r²SCAN gives orthorhombic indium aluminum antimonide InAl4Sb5 [Imm2] a net magnetic moment μ of 0.00 μB per atom. r2SCAN+rVV10 gives B1 ZrC a formation energy of -1.03 eV atom⁻¹. In the lab, it shows a formation enthalpy of -47.8 kcal/mol, or -1.04 eV/atom. r²SCAN predicts that AlWO4 [C2/m] has a net magnetic moment μ of 0.00 μB per atom. RPBE predicts that trigonal palladium sulfide Pd6S [P-31c] has a DFT (RPBE) adsorption energy for H* of -0.53 eV, a DFT (RPBE) adsorption energy for S* of -1.281 eV and a ΔE_H* − ΔE_S* (RPBE) of 0.75 eV. r²SCAN predicts that the (131) facet of orthorhombic cobalt ruthenium oxide CoRuO4 [Cmmm] has a vacuum work function of 6.05 eV. r2SCANh gives trigonal Cu12NbO4(PO4)3 [P3m1] a net magnetic moment μ of 0.00 μB per atom. r2SCAN+D4 predicts that the (100) facet of triclinic VS2I2 [P-1] has an E_surf of 0.19 J m⁻². r²SCAN gives triclinic molybdenum chromium silicide Mo12CrSi23 [P1] a shear modulus of 155 GPa and a Young's modulus E of 376 GPa. r2SCAN+rVV10 predicts that tetragonal Cd4Te2SeS [I-42m] has a net magnetic moment μ of 0.00 μB per atom. HSE predicts that rhombohedral lithium hafnium sulfide Li4Hf3S8 [R-3m] has a computed smallest valence-to-conduction band separation at the same k-point of 1.72 eV. r²SCAN predicts that hexagonal Ac-Rh-Sn compound AcRh3Sn2 [P6/mmm] has a formation energy of -0.71 eV atom⁻¹. r2SCAN, with the LDA for the positron predicts that orthorhombic yttrium gallium oxide Y3GaO [Cmcm] has a defect-free positron lifetime τ_bulk of 179.2 ps. r²SCAN gives the (110) facet of orthorhombic iridium copper boride IrCuB [Fdd2] a vacuum work function of 4.74 eV. the study of doping limits (r2SCAN+rVV10, against HSE06's band edges) gives monoclinic Cu2HgSnTe2S2 [C2] an n-type Fermi-level pinning position below the conduction band edge of 0.21 eV and a p-type dopability limit above the valence band edge of -0.02 eV. r2SCAN+D4 gives the (201) surface of Bi2TeSe6 [C2/m] an E_surf of 0.20 J m⁻². r²SCAN gives monoclinic iron thorium selenide FeTh5Se4 [C2/m] a shear modulus of 39 GPa and a Young's modulus E of 103 GPa. GGA-PBEsol predicts that orthorhombic vanadium silicide V5Si [Cmmm] has a shear modulus of 63 GPa and a Young's modulus E of 171 GPa. r2SCAN+U predicts that triclinic Sr15Cu8SnIr8O48 [P1] (remark: the magnetic order is undecided) has a net magnetic moment μ of 0.12 μB per atom. r²SCAN predicts that tetragonal yttrium thorium manganese germanide YThMn4Ge4 [P4/mmm] has a shear modulus of 59 GPa and a Young's modulus E of 145 GPa. HSE predicts that tetragonal LaSF [P4/nmm] has a computed E_gap of 2.39 eV. When it is measured, the band gap is 2.71 eV (powder, diffuse reflectance). r2SCAN+rVV10 predicts that monoclinic SnSbSe2Cl [C2/m] has a computed E_gap of 0.56 eV. r²SCAN gives tetragonal La-Cr-Al compound LaCr4Al8 [I4/mmm] an elongation of the Wulff polyhedron of 1.02, a Wulff shape flatness of 1, a Wulff area fraction of the main facet family of 30 %, an area-weighted mean surface energy from the Wulff construction of 1.52 J m⁻², an E_form (5 nm NP) of -0.094 eV atom⁻¹ and a sphericity of the Wulff shape of 0.96. HSE predicts that monoclinic sodium zirconium oxide Na2ZrO3 [C2/c] has a computed E_gap of 6.25 eV. r2SCAN+rVV10 predicts that orthorhombic barium gallium nitride Ba3Ga2N4 [Pnna] has a formation energy of -0.79 eV atom⁻¹.